First-principles data

MACE-MPA-0 (machine-learned potential) gives trigonal Zr2NiAu3Al2 (P3m1) a C44 of 63.05 GPa and a Hill-averaged Poisson ratio of 0.316.

In the lab, GaP (P63mc) shows a band gap of 2.19 eV (nanostructure, film, 10 K, photoluminescence excitation). HSEsol gives Ni substituting for Ga in wurtzite gallium(III) phosphide (1 of 18 replaced) a computed maximum bandgap in the neighbourhood of the Fermi energy of 0.886 eV.

HISS gives the (010) facet of orthorhombic ordered Mg0.5Zn0.5S (Pnma) (5.5 Å thin film) (remark: doubtful: it includes the strain energy of another functional's geometry) a surface energy per unit area of 0.8 J/m².

DFT-LDA gives monoclinic In5GaTeSe5 (Cm) (remark: doubtful: it includes the strain energy of another functional's geometry) an enthalpy of formation of -0.4 eV per atom.

r2SCAN+SOC predicts that Hf3Zr2TiAg6 (Cmm2) has an enthalpy of formation of -0.1 eV per atom.

DFT (PBEsol) predicts that Zn substituting for Al (next to 3 As and 1 P) in monoclinic ordered Ga0.625Al0.375P0.75As0.25 (Cm) (1 of 6 replaced) has a substitution energy of 1.1 eV.

DFT (r2SCAN) predicts that Cu substituting for Au (site 1 of 4) in trigonal Au4In3Sn3 (P3m1) (1 of 12 replaced) has a DOS near EF (about ±0.4 eV) of 0.342 states/eV per atom.

SevenNet-0 (machine-learned potential) predicts that tetragonal MgZr4Rh5 (P4/mmm) (remark: doubtful: it relaxed to a cell whose proportions differ from the given one's by over 8%) has a volume per atom of 18 Å³/atom.

hybrid DFT (HSE06) gives KSnF3 (R-3) a computed Eg^dir of 5.195 eV.

DFT (r2SCAN) gives orthorhombic Ba2Ir3AgSn4 (C222) a cell parameter a of 6.685 Å, a length of lattice vector b of 6.694 Å and a c-axis lattice parameter of 10.75 Å.

PET-OMat-S (machine-learned potential) predicts that orthorhombic Ti2NbFe (Cmmm) has a compression modulus of 151 GPa.

r2SCAN+rVV10 gives the (10-10) surface of CoAg (P-3m1) (7.0 Å film) a computed energy band gap of 0.0 eV.

CHGNet 0.3.0+D3(BJ) (machine-learned potential) gives a 2D sheet of hexagonal MoSeTe (P63mc) (4-layer slab) a cleavage energy of 0.7 J/m².

DFT-LDA gives neutral antisite Pd on the Rh sublattice in tetragonal LaRhPdGa2 (P4/nmm) (30-atom supercell) a DOS near EF (about ±0.4 eV) of 0.603 states/eV per atom.

r2SCAN+D3(BJ)-ATM predicts that the (100) facet of tetragonal ordered CdSn0.5Ge0.5As2 (I-42m) (11.8 Å thin film) has an ionization potential (IP) of 5.2 eV.

DFT (PBEsol) predicts that rhombohedral ordered Sn0.25Ge0.75S1.5Se0.25Te0.25 (R3m) has a calculated density of 4.782 g cm⁻³, a nearest-neighbor distance averaged over all atoms of 2.480 Å, a cell parameter a of 7.125 Å, a c-axis lattice parameter of 17.43 Å, a mean separation ⟨d⟩ between tin and its 6 closest neighbors of 2.560 Å and a mean separation ⟨d⟩ between germanium and its 6 closest neighbors of 2.512 Å.

r2SCAN+SOC predicts that HfNb3C2N2 (Cm) (remark: doubtful: it includes the strain energy of another functional's geometry) has an enthalpy of formation of -1.1 eV per atom.

DFT (PBEsol) gives Ta substituting for W in monoclinic WAl5 (C2/c) (1 of 6 replaced) a DOS near EF (about ±0.4 eV) of 0.239 states/eV per atom.

r2SCAN+SOC predicts that the (001) facet of monoclinic Ba4PtP (C2/c) (9.5 Å thin film) (remark: doubtful: it includes the strain energy of another functional's geometry) has a surface energy per unit area of 0.3 J/m².

DFT (r2SCAN) predicts that Co substituting for vanadium in rhombohedral VIn2AlO6 (R3) (1 of 4 replaced) has a substitution energy of 3.3 eV.

r2SCAN+rVV10 predicts that a neutral Cu vacancy (next to 4 Al, 2 Cu and 2 V) in orthorhombic VCu5Al2 (Pmmm) (pure-element reservoirs, 32-atom supercell) has an E_form of 0.9 eV.

DFT (PBEsol) gives tetragonal Sr2Rh4Sn3Bi (P-4m2) a DOS near EF (about ±0.4 eV) of 0.594 states/eV per atom.

DFT (r2SCAN) gives Co substituting for Rh in monoclinic AgRhF4 (P21/c) (1 of 4 replaced) a M_tot per cell of 3.919 μ_B and a largest local spin magnetic moment μ_spin of 2.979 μ_B.

vdW-DF-cx gives a sheet of MoVPt2Se8 (P2) (2 layers) a DOS near EF (about ±0.2 eV) of 0.222 states/eV per atom, a DOS spin polarization near EF of -9.72 % and a largest local spin magnetic moment μ_spin of 0.475 μ_B.

optB88-vdW gives the (001) facet of monoclinic ordered Si0.5Ge0.5 (C2/m) (20.1 Å thick hydrogen-passivated film) (remark: doubtful: the cell's symmetry or starting geometry may have kept it from a lower structure) a computed Eg^dir of 1.219 eV.

LC-ωPBE predicts that rhombohedral Al7P2AsSb4 (R3m) has a computed maximum bandgap in the neighbourhood of the Fermi energy of 5.752 eV and a computed gap between the highest occupied and lowest unoccupied levels of 5.752 eV.

AM05 gives orthorhombic PtSi2 (Pnnm) a computed energy band gap of 0.0 eV.

AM05 predicts that tetragonal NbSn2 (I4/mmm) has a DOS near EF (about ±0.2 eV) of 0.390 states/eV per atom and a mean carrier speed at the Fermi energy of 5.835 10⁵ m/s.

hybrid DFT (HSE06) gives Ag3AsS4 (Pmn21) a computed maximum bandgap in the neighbourhood of the Fermi energy of 1.651 eV and a computed gap between the highest occupied and lowest unoccupied levels of 1.651 eV.

HISS predicts that the (11-20) facet of hexagonal NaBC (P63/mmc) (8.4 Å thin film) has an ionization potential (IP) of 3.4 eV.

DFT-LDA gives Ti2ZrMoSe7Te (Pm) (remark: doubtful: it includes the strain energy of another functional's geometry) an enthalpy of formation of -0.9 eV per atom.

DFT (r2SCAN) gives a neutral As vacancy in trigonal Ti6AlAs2 (P31m) (pure-element reservoirs, 27-atom supercell) an E_form of 4.6 eV.